Compound, Symmetry, System, Functional, Result, experiment
orthorhombic SiCl2F3I, Cmce, -, HSE06+D3(BJ), V/N 22.7 A^3/atom, -
WPt2Se3Te3, Cm, at 4 GPa, rVV10, K0 73 GPa, -
monoclinic BaAs3, C2/m, uniaxial [001] strain of +1%, r2SCAN, maximum distance from Ba to its first-shell neighbors 3.792 Å; mean transverse strain ε_trans -0.227 %, -
GeSb2S4, I-4m2, -, optB88-vdW, V/N 24.4 A^3/atom, -
orthorhombic Al4Pt9Ni3, Amm2, -, r2SCAN, density of states within about 0.4 eV of the Fermi energy 0.661 states/eV per atom, -
tetragonal RuMo5Ge2, P-4m2, -, MACE-MPA-0 (machine-learned potential), arithmetic mean of the Voigt and Reuss shear moduli 77.03 GPa; E_VRH 211.6 GPa; second-order elastic constant C11 386.9 GPa; second-order elastic constant C12 215.4 GPa; second-order elastic constant C13 217.6 GPa; second-order elastic constant C33 430.4 GPa, -
tetragonal AgPd3Hf2, P4mm, -, SevenNet-0 (machine-learned potential), arithmetic mean of the Voigt and Reuss shear moduli 27.57 GPa; E_VRH 77.96 GPa; second-order elastic constant C11 169.5 GPa; second-order elastic constant C12 160.7 GPa; second-order elastic constant C13 121.8 GPa; second-order elastic constant C33 213.8 GPa, -
Sr2Bi2O2Se3, C2/m, -, HSE06, V/N 24.8 A^3/atom, "Sr2Bi2O2Se3 (P21/c): volume 24.33 Å³/atom (295 K, diffraction)"